DFT results

MACE-MPA-0 (machine-learned potential) run on hexagonal WSi2 in P6222, -0.5% uniaxial strain along [1-100] finished: softest optical mode frequency at q = 0 (negative if unstable) = 122.1 1/cm
DSH run on strontium orthostannate in P21/m, at 4 GPa finished: calculated lowest direct bandgap = 6.013 eV [expt.: Sr2SnO4 (Cmce) at ambient pressure: optical gap = 4.6 eV (roughly, at an unstated temperature, by optical absorption)]
DSH run on ordered Sc0.5Ga0.5N in Pmc21, in the ScAlN2 lattice finished: calculated electronic band gap = 2.94 eV
rVV10 run on GeSe2O8 in C2/m finished: B_0 = 21 GPa
MACE-MPA-0 (machine-learned potential) run on Zn4BeS3Se2 in R3m (remark: without LO-TO splitting) finished: top zone-centre optical mode = 524 1/cm
r2SCAN run on VCs3O2S2 in Imm2 (remark: doubtful: it relaxed to a cell whose proportions differ from the given one's by over 8%) finished: electron band mass = 2.42 m_0
BEEF-vdW run on Ruddlesden-Popper Fe2Sr3O6 (remark: not the ground state) finished: magnetization M = 0.79 μB/atom
PBEsol run on B2PSb in R3m (remark: without LO-TO splitting) finished: top zone-centre optical mode = 764 1/cm
PBEsol run on PdNa2C2 in P-3m1, -3.6% [0001] uniaxial strain finished: E_strain = 30.84 meV per atom, longitudinal stress in uniaxial tension (+) or compression (−) = -16.08 GPa
rev-vdW-DF2 run on K2GeClBr3 in Immm finished: volume = 33.7 Å^3/atom
PBEsol run on Rb2CaCl2Br2 in I4/mmm (remark: without LO-TO splitting) finished: top zone-centre optical mode = 295 1/cm
HSE06 run on Co2SrO3 in Cmmm (remark: doubtful: the cell isn't fully relaxed) finished: magnetization M = 1.00 μB/atom